r2SCAN run on claudetite (As2O3) finished: cell volume per atom = 16.3 Å³/atom [expt.: volume 15.74 Å³/atom (diffraction)]
r2SCAN run on ceria (CeO2) finished: theoretical direct gap Eg^dir = 2.30 eV [expt.: smallest direct gap 3.37 eV (fluorite, powder, diffuse reflectance)]
r2SCAN run on chalcopyrite SnCdP2 finished: c-axis lattice parameter = 11.604 Å [expt.: a = 5.9, c = 11.52 Å]
PBE0 run on molybdite (MoO3), on the r2SCAN+rVV10 structure (remark: it relaxed far from the starting structure) finished: theoretical direct gap Eg^dir = 4.98 eV [expt.: MoO3 (orthorhombic alpha-MoO3, Pnma): smallest direct gap 3.2 eV (nanostructure, diffuse reflectance spectroscopy)]
r2SCAN+rVV10 run on Nb4Sr5O15 in P-3c1 finished: unit cell dimension a = 5.656 Å, c-axis lattice parameter = 22.822 Å [expt.: a = 5.655 Å (powder X-ray diffraction)]
r2SCANh run on rock salt KCl in Fm-3m finished: shear modulus (isotropic average) = 10.5 GPa, aggregate Young's modulus = 26.6 GPa, polycrystalline Poisson's ratio ν = 0.269, elastic stiffness c11 = 45.9 GPa, elastic stiffness c12 = 5.8 GPa, elastic stiffness c13 = 5.8 GPa [expt.: shear modulus 9.4 GPa (sylvite, 298 K, isotropic average), Young's modulus 24.25 GPa (NaCl structure, polycrystal, 298 K, Voigt-Reuss-Hill average of single-crystal constants, from single-crystal elastic constants), Poisson's ratio 0.279 (295 K, Voigt-Reuss-Hill average of measured elastic constants), C11 40.5 GPa (B1, single crystal, 298 K, adiabatic), C12 7.11 GPa (NaCl type, single crystal, 298 K, adiabatic)]
revPBE+D3 run on rutile-type MnF2 (remark: D3 may have made this false) finished: spin contribution to the Mn magnetic moment = 4.17 Bohr magnetons [expt.: ordered moment 5 μB (rutile, for Mn)]
MS2 run on B1 CsH finished: unit cell dimension a = 6.389 Å [expt.: a = 6.38 Å (NaCl type (B1))]
MS2 run on RbClO3 in R3m finished: cell volume per atom = 17.6 Å³/atom [expt.: volume 17.51 Å³/atom (diffraction)]
revPBE+D3 run on hcp Dy finished: shear modulus (isotropic average) = 26.8 GPa, aggregate Young's modulus = 66.0 GPa, polycrystalline Poisson's ratio ν = 0.231, elastic stiffness c11 = 73.2 GPa, elastic stiffness c12 = 19.5 GPa, elastic stiffness c13 = 23.7 GPa [expt.: shear modulus 25.4 GPa (hcp), Young's modulus 63.06 GPa (A3 (hcp)), Poisson's ratio 0.247 (hcp, 300 K), C11 74.66 GPa (α, hcp, single crystal, 298 K, adiabatic), C12 25 GPa (hexagonal, single crystal, 4.2 K), C13 22.3 GPa (hcp, single crystal, 298 K)]
rev-vdW-DF2 run on W3Al2O12 in Pbcn (remark: without LO-TO splitting) finished: maximum zone-center phonon frequency (no LO-TO splitting) = 1030 cm^-1
r2SCAN+D4 run on eitelite Na2MgC2O6 finished: bulk elastic modulus = 78 GPa [expt.: bulk modulus 68.6 GPa (single crystal, synchrotron single-crystal XRD in a diamond-anvil cell)]
BEEF-vdW run on olivine ZnTm2S4 finished: unit cell dimension a = 13.424 Å, lattice parameter b = 7.806 Å, c-axis lattice parameter = 6.320 Å [expt.: a = 13.308, b = 7.769, c = 6.285 Å (diffraction, on the paper's own axes)]
revPBE+D3 run on corundum-type V2O3 in R-3c finished: shear modulus (isotropic average) = 98.7 GPa, aggregate Young's modulus = 256 GPa, polycrystalline Poisson's ratio ν = 0.299, elastic stiffness c11 = 303 GPa, elastic stiffness c12 = 132 GPa, elastic stiffness c13 = 177 GPa [expt.: shear modulus 80.18 GPa (α-Al2O3 type (trigonal), single crystal, 273 K, Hill average, ultrasonic pulse), Poisson's ratio 0.294 (α-Al2O3 type (trigonal), single crystal, 298 K, Hill average, ultrasonic pulse), C11 216 GPa (trigonal, single crystal, 293 K, ultrasonic), C12 71.5 GPa (high-temperature metallic phase, 298 K), C13 150 GPa (high-temperature metallic phase, 273 K)]
BEEF-vdW run on antifluorite Mg2Sn in Fm-3m finished: unit cell dimension a = 6.855 Å [expt.: a = 6.77 Å (fluorite type)]
BLYP run on berthierite (FeSb2S4) (remark: it relaxed far from the starting structure) finished: enthalpy of formation = -0.23 eV per atom [expt.: formation enthalpy -256.2 kJ/mol (298.15 K, critical compilation of equilibrium and calorimetric data)]
BLYP run on matlockite-type BiOI (remark: it relaxed far from the starting structure) finished: theoretical direct gap Eg^dir = 1.68 eV [expt.: smallest direct gap 1.94 eV (298 K, optical absorption)]
revPBE run on periclase (MgO) finished: shear modulus (isotropic average) = 111 GPa, aggregate Young's modulus = 264 GPa, polycrystalline Poisson's ratio ν = 0.188, elastic stiffness c11 = 248 GPa, elastic stiffness c12 = 87.0 GPa, elastic stiffness c13 = 87.0 GPa [expt.: shear modulus 131 GPa, Young's modulus 300 GPa (rock-salt), Poisson's ratio 0.184 (rock salt, 293 K, Hill average of single-crystal constants, resonance), C11 297 GPa (rocksalt, quoted experiment), C12 95.3 GPa (periclase, single crystal, 298 K)]
B3LYP run on β-AgI in P63mc finished: theoretical direct gap Eg^dir = 2.77 eV [expt.: band gap 2.8 eV]
optB88-vdW run on orthorhombic SiS2 finished: cell volume per atom = 24.5 Å³/atom [expt.: volume 24.96 Å³/atom (diffraction)]
rev-vdW-DF2 run on orthorhombic PdS2 finished: enthalpy of formation = -0.32 eV per atom [expt.: formation enthalpy -19.4 kcal/mol (298 K)]
SCAN run on MAX-phase V2GeC finished: unit cell dimension a = 2.991 Å, c-axis lattice parameter = 11.965 Å [expt.: a = 2.999, c = 12.242 Å (293 K, powder XRD)]
BEEF-vdW run on Re2O7 in P212121 finished: unit cell dimension a = 5.654 Å, lattice parameter b = 13.119 Å, c-axis lattice parameter = 15.862 Å [expt.: a = 5.448, b = 12.508, c = 15.196 Å (diffraction, on the paper's own axes)]
revPBE run on tetragonal MgF2 finished: theoretical energy band gap = 6.85 eV [expt.: band gap 12.2 eV]
r2SCAN+rVV10 run on B1 RbF finished: maximum Gamma-point phonon wavenumber with the LO-TO correction = 281 cm^-1, longitudinal-optical (LO) phonon frequency at the Brillouin zone center = 281 cm^-1 [expt.: zone-centre LO phonon 286 cm⁻¹ (infrared reflectivity oscillator fit)]
r2SCAN+rVV10 run on D022 Al3Ti finished: enthalpy of formation = -0.43 eV per atom [expt.: formation enthalpy -34 kcal/mol]
vdW-DF3-opt2 run on La2O2Te in I4/mmm finished: theoretical energy band gap = 2.03 eV
r2SCAN0 run on langasite-type TaGa3Sr3Si2O14 finished: electronic part of the relative permittivity (εel) = 3.00
r2SCAN+rVV10 run on uvarovite (Cr2Ca3Si3O12) finished: shear modulus (isotropic average) = 96.8 GPa, aggregate Young's modulus = 243 GPa, polycrystalline Poisson's ratio ν = 0.256, elastic stiffness c11 = 318 GPa, elastic stiffness c12 = 90.2 GPa, elastic stiffness c13 = 90.2 GPa [expt.: shear modulus 92 GPa (uvarovite, garnet, single crystal, 298 K), C11 304 GPa (uvarovite, garnet, single crystal, 298 K), C12 91 GPa (uvarovite, garnet, single crystal, 298 K)]
BEEF-vdW run on Ag3CuS2 in I41/amd finished: enthalpy of formation = -0.08 eV per atom
HSE06+D3 run on tetragonal Na3PS4 in P-421c (remark: the highest of several in any direction) finished: longitudinal-optical (LO) phonon frequency at the Brillouin zone center = 589 cm^-1
HSE06 run on chrysoberyl (Al2BeO4) finished: elastic stiffness c33 = 533 GPa, elastic stiffness c44 = 149 GPa, elastic stiffness c66 = 147 GPa